First-principles data

lead titanium tin oxide (Pb7Ti12SnO32) [Cm], wavelength: 450, thickness: 1000, diameter: 30, bias: 2, gap: HSE06, bands: semilocal
functional: AMSET (on r2SCAN's bands)
μn (photodiode): 9.1 cm2/V·s
μp in the photodiode: 23.1 cm2/V·s

Th2Ge [I4/mcm], (101) surface
functional: r2SCAN+rVV10
surface formation energy: 1.57 J/m2

barium manganese chromium oxide (Ba16Mn7CrO32) [C2/m]
functional: r2SCAN+U
shear modulus G: 46 GPa
E-modulus: 121 GPa

hexagonal perovskite Ru2CeBa3O9, (10-11) face
functional: r²SCAN
surface formation energy: 1.09 J/m2

Zr2NiAs2 [P63/mmc], (11-28) surface, no spin
functional: r²SCAN
surface formation energy: 1.44 J/m2

CuLa3GeS7 [P6_3]
functional: HSE
volume per atom: 22.8 Å^3/atom
experiment: volume 22.41 Å³/atom (296 K, diffraction)

Ruddlesden-Popper Ti2Ca3O7
functional: r²SCAN
volume per atom: 11.9 Å^3/atom

C6H14O4N4S [C2/c]
functional: r2SCAN+rVV10
volume per atom: 8.3 Å^3/atom

mercury beryllium selenide (Hg4BeSe5) [I-4], (210) face, against: water
functional: HSE06, as a correction to r2SCAN+rVV10
HSE06 ionisation potential (IP): 5.86 eV
EA (HSE06): 5.25 eV

Sc6TeSe5 [C2/m]
functional: r²SCAN
net magnetization: 0.00 μ_B/atom

C5H3O5N3 [Pna2_1]
functional: HSE
theoretical band gap: 3.24 eV

Y5SiTe5 [C2/m]
functional: r2SCAN+rVV10
volume per atom: 30.6 Å^3/atom

copper vanadium oxide (Cu3V4O12) [Im-3]
functional: r²SCAN
volume per atom: 9.7 Å^3/atom

Be15MgSi16As16P16 [P1]
functional: r2SCANh
theoretical electronic band gap Eg with SOC included: 1.76 eV
calculated density: 3.33 g/cm3
decomposition energy (negative if stable): 16 meV per atom

La8SrBaSi6O26 [P3]
functional: r²SCAN
shear modulus G: 55 GPa
E-modulus: 144 GPa

η2-AlCu, (20-1) face
functional: r2SCAN+rVV10
electron work function: 4.30 eV

yttrium copper telluride (YCuTe2) [P2/m]
functional: PBEsol with ACBN0's U's
average ACBN0 Hubbard U on the p orbitals of the most electronegative anion: 2.5 eV

Sc2PdGa8 intermetallic [P4/mmm], (113) face
functional: r²SCAN
electron work function: 4.41 eV

strontium aluminum tin oxide (Sr4AlSn5O16) [Cm]
functional: r²SCAN
heat of formation: -2.27 eV per atom

K2Pb2O3 [I213], (110) surface
functional: r2SCAN+rVV10
surface formation energy: 0.63 J/m2

V3NbSb4O20 [P2]
functional: r2SCAN+rVV10
theoretical band gap: 1.82 eV

strontium iron iridium oxide (SrFeIrO6) [P312]
functional: harmonic phonons (r2SCAN, with PBEsol+U's Born charges)
r2SCAN wavenumber of the lowest Γ-point optical phonon (negative when imaginary): 120 1/cm
frequency of the top phonon branch at Γ at the r2SCAN level, ignoring LO-TO splitting: 687 1/cm
lowest cell-doubling phonon frequency (r2SCAN, negative if imaginary): 45 1/cm
r2SCAN imaginary soft-mode frequency (most negative value, 0 if none): 0 1/cm
highest phonon frequency calculated with r2SCAN: 687 1/cm
r²SCAN mean phonon frequency: 366 1/cm

Sc5PS4 [Immm]
functional: r²SCAN
bulk modulus B: 105 GPa

Ba(O2)2 (barium superoxide) [C2/c]
functional: r²SCAN
calculated density: 4.63 g/cm3
decomposition energy (negative if stable): 58 meV per atom
cohesive energy of the solid: 3.89 eV per atom
density of states at the Fermi energy: 0.40 per eV per atom

NbCoRu intermetallic [Imma], (103) face
functional: r²SCAN
surface formation energy: 2.53 J/m2

CoNi intermetallic [R-3m]
functional: r²SCAN
remark: 57% if the elements aren't told apart
Wulff area ratio A_{hkl}/A_total for the dominant form: 41 %

brownmillerite In2Sr2O5 [Ima2]
functional: r²SCAN
bulk modulus B: 111 GPa

cubic double perovskite MoCaBa2O6
functional: r2SCAN+rVV10
calculated density: 5.76 g/cm3
decomposition energy (negative if stable): -49 meV per atom
cohesive energy of the solid: 5.99 eV per atom

BaCu2Zn3 [P6/mmm], (20-21) surface
functional: r2SCAN+rVV10
electron work function: 2.99 eV

Sr3TeO6 (tristrontium tellurate) [R-3]
functional: HSE
theoretical direct gap Eg^dir: 5.52 eV

MnSbSe4 [C2/m]
functional: r2SCAN+rVV10
elongation of the equilibrium crystal habit: 1.31
equilibrium crystal shape (ECS) flatness: 2.21
Wulff area ratio A_{hkl}/A_total for the dominant form: 50 %
⟨γ⟩_Wulff: 0.31 J/m2
ΔEf (5 nm particle): -0.355 eV per atom
sphericity of the Wulff shape: 0.80

chromium cobalt phosphide (CrCoP) [Pnma]
functional: r²SCAN
highest magnetic moment on any atom: 2.16 μB
spontaneous magnetization: 0.00 T
unsigned degree of spin polarisation at EF: 0.00 %
energy of the lowest non-ferromagnetic order relative to the ferromagnetic state: -90 meV per magnetic atom